Crystal, Symmetry, System, Theory, Remark, Result, expt.
La2Au3Ga4Al, P-4m2, -, r²SCAN, -, K/μ 3.07, -
AuN₃Ti₄, P6₃/mmc, 197Au Mössbauer spectroscopy, r²SCAN, -, gold quadrupole splitting Δ -3.55 mm/s; Vzz(Au) -33.5 ×10²¹ V/m²; EFG asymmetry (Au) 0.00, -
post-perovskite Fe2O3, Cmcm, -, r2SCAN+SOC, -, magnetocrystalline anisotropy constant 1.00 MJ/m³; MAE 0.15 meV per magnetic atom, Fe2O3 (gamma): magnetic anisotropy constant = -0.00464 MJ/m³
AsInTe₃, P2₁/m, p-type carriers, HSE06+SOC, -, thermopower S with 1e+18 carriers/cm³ at 300 K 10 uV/K, -
3R-MoSe₂, -, "vacancy on the Se sublattice (V(Se)), Wyckoff position 3a (0, 0, 0.42)", HSE06, -, trap level Et − Ev (0/-1) 0.76 eV; trap depth Ec − Et (0/-1) 0.65 eV; trap level Et − Ev (-1/-2) 1.20 eV; trap depth Ec − Et (-1/-2) 0.21 eV, -
KY2Ti2O5S2, P4/mmm, -, r²SCAN, -, Curie point temperature 217 K, -
Bi₂O₆Se, Ccce, "vanadium on the Bi site, host decomposition products as atomic reservoirs", r2SCAN with HSE06 band edges, -, energy of formation for net charge +2 with the electron chemical potential at the VBM -0.80 eV; energy of formation for net charge 0 with the electron chemical potential at the VBM 1.64 eV; energy of formation for net charge -1 with the electron chemical potential at the VBM 4.29 eV; energy of formation for net charge -2 with the electron chemical potential at the VBM 5.84 eV, -
sigma-CoV₂, -, -, r2SCAN+SOC, -, magnetocrystalline anisotropy constant -0.26 MJ/m³; MAE -0.058 meV per magnetic atom, -
CsS₈V₄, C2, -, r2SCAN shifted to the HSE06 gap, -, computed offset of the absorption onset above the band gap 0.03 eV; direct absorption onset at α = 10 μm⁻¹ 0.80 eV; direct-transition absorption coefficient α(589 nm) 32 per μm; ideal solar conversion efficiency of a 0.5 micron thick PV cell without phonon-assisted absorption 17.8 %, -
rhabdophane-type LaO₄P, -, -, r²SCAN, -, "root-mean-square displacement of lanthanum along the c axis at 298 K 0.067 Å; u_rms,⊥c(La, 298 K) 0.081 Å; root-mean-square displacement of phosphorus along the c axis at 298 K 0.063 Å; u_rms,⊥c(P, 298 K) 0.086 Å; root-mean-square displacement of oxygen along the c axis at 298 K 0.088 Å; u_rms,⊥c(O, 298 K) 0.111 Å", -
Au₄SrZn₂, I4/mmm, 197Au Mössbauer spectroscopy, r²SCAN, -, gold quadrupole splitting Δ 1.58 mm/s; Vzz(Au) 14.9 ×10²¹ V/m²; EFG asymmetry (Au) 0.14, -
K₆O₂Rb, P1̄, -, r2SCAN+rVV10, -, ΔHf -0.76 eV/atom, -
P₇Y, P2₁/c, p-type carriers, r2SCAN+SOC, "The undoped crystal's own electrons and holes change the coefficient by 10 μV/K or more up to 10¹⁸ per cm³ at 600 K and up to 10¹⁹ at 900 K, and the second set's often at heavier doping and lower temperature too. Those values, of which some even have their sign reversed, hang on the gap, and on giving electrons and holes the same relaxation time. r2SCAN usually makes a gap too narrow. HSE06 gives these bands a gap of 1.14 eV", thermopower S with 1e+18 carriers/cm³ at 900 K -10 uV/K, -
Fe₃IrPd₁₂, P4/mmm, 193Ir Mössbauer spectroscopy, r²SCAN, -, iridium quadrupole splitting Δ -0.87 mm/s; Vzz(Ir) -5.63 ×10²¹ V/m²; EFG asymmetry (Ir) 0.00, -
cubic diamond (C), -, substitutional P paired with substitutional As (P(C)–As(C)), HSE06, As_C–P_C(-1) is lower with its parts further apart, "binding energy Eb (As(C)[0] + P(C)[0] + e⁻ -> (As(C)-P(C))[-1], > 0 is attractive) 0.37 eV", -
La3SbN, Cmmm, 121Sb Mössbauer spectrum, r2SCAN+rVV10, -, nuclear quadrupole coupling constant of antimony 1.25 mm/s; Vzz(Sb) -2.84 ×10²¹ V/m²; EFG asymmetry (Sb) 0.73, -
amorphous titanium-oxygen (33.3 at.% Ti and 66.7 at.% O), -, "C interstitial (Cᵢ), mean across sites", HSE06, this method missed its lab check; a learned potential made the glass; only 2 of 6 sites gave a value, "vertical trap level above the valence band edge for q = -2 → -1 2.41 eV; -2 → -1 charge transition level below the conduction band bottom, atoms fixed in the relaxed structure of charge state -2 1.83 eV", -
CrCsO₆Os, P312, -, r2SCAN shifted to the HSE06 gap, -, direct-transition absorption coefficient α(589 nm) 45 per μm; ideal solar conversion efficiency of a 0.5 micron thick PV cell without phonon-assisted absorption 31.1 %, -
Au₂La₅Pd, Pbam, 197Au Mössbauer spectroscopy, r²SCAN, -, gold quadrupole splitting Δ -3.24 mm/s; Vzz(Au) -29.1 ×10²¹ V/m²; EFG asymmetry (Au) 0.55, -
B₂CaO₆Pd, R3̄, -, r²SCAN, -, conduction-band polaron mass 7.1 m_0; hole effective mass including the polaron correction 4.0 m_0, -
GeHfIr, P6̄2m, -, r²SCAN, -, absolute value of the nuclear quadrupole coupling constant of iridium 165 MHz; max. NQR freq. (Ir) 82.6 MHz, -
O₂Te, Ima2, -, r²SCAN, -, rms vibrational amplitude of tellurium along a single axis at T = 0 K 0.037 Å; rms vibrational amplitude of oxygen along a single axis at T = 0 K 0.070 Å, -
AgSbO3, Fd-3m, on the r2SCAN structure, "G₀W₀@r2SCAN, plus r2SCAN's shift by spin-orbit coupling", -, computed energy band gap 2.61 eV, "band gap = 2.3 eV (powder, spectroscopic ellipsometry)"
CsMn(SeO4)2, C2/m, -, r2SCAN+SOC, -, orbital moment μL of Mn with magnetisation parallel to [1 0 4̄] -0.005 μB, -